First-principles data

At the rSCAN level, SnWS4 (space group P3m1, trigonal) (remark: doubtful: it includes the strain energy of another functional's geometry) shows an energy of formation of -0.5 eV per atom.
At the LDA level, HfSiO4 (space group F-43m) (remark: doubtful: it includes the strain energy of another functional's geometry) shows an energy of formation of -3.3 eV per atom. When HfSiO4 (I41/amd) is measured, the formation enthalpy is -2050 kJ/mol (powder, 298 K, drop solution calorimetry).
At the LDA level, Fe4N (tetrairon mononitride) (space group P-43m, cubic) (remark: doubtful: it includes the strain energy of another functional's geometry) shows an energy of formation of 0.1 eV per atom. Experimentally, it has a formation enthalpy of -11.1 kJ/mol (cubic, 298 K).
According to PBE+D3(BJ), Al2SbBr (space group Cm) has an energy of formation of -0.2 eV per atom.
According to optB88-vdW, ordered ZnSn0.5Si0.5O3 (space group R3, rhombohedral) (remark: doubtful: it includes the strain energy of another functional's geometry) has an energy of formation of -2.0 eV per atom.
According to PBEsol, ordered Na0.5Li0.5BBr4 (space group Amm2, orthorhombic) has an energy of formation of -1.0 eV per atom.
According to PBEsol, ordered AgGa0.5Al0.5O2 (space group C2/m, monoclinic) has an energy of formation of -1.6 eV per atom.
At the rSCAN level, ordered NbAs0.25P0.75 (space group Cm, monoclinic) (remark: doubtful: it includes the strain energy of another functional's geometry) shows an energy of formation of -1.0 eV per atom.
At the LDA level, a sheet of GeAs2STe3 shows an energy of formation of -0.1 eV per atom.
According to RPBE, Cu2PtCo (space group P4mm, tetragonal) (remark: doubtful: it includes the strain energy of another functional's geometry) has an energy of formation of 0.0 eV per atom.
At the PET-MAD-S 1.6 (machine-learned potential) level, ordered NaAuTe0.5Se0.5 (space group P4mm, tetragonal) shows an energy of formation of -0.5 eV per atom.
At the PET-MAD-S 1.6 (machine-learned potential) level, Mg3GaP (space group Pm-3m) shows an energy of formation of -0.1 eV per atom.
According to PBE, Nb4VC2N3 (space group P-6m2) has an energy of formation of -0.8 eV per atom.
According to r2SCAN, Rb4ZnHgCl8 (space group Pm) has an energy of formation of -1.8 eV per atom.
At the PET-MAD-S 1.6 (machine-learned potential) level, TiGe (space group P63/mmc, hexagonal) shows an energy of formation of -0.5 eV per atom.
At the MS2 level, ordered In0.5Al0.5P0.5As0.5 (space group R3m, rhombohedral) (remark: doubtful: it includes the strain energy of another functional's geometry) shows an energy of formation of -0.4 eV per atom.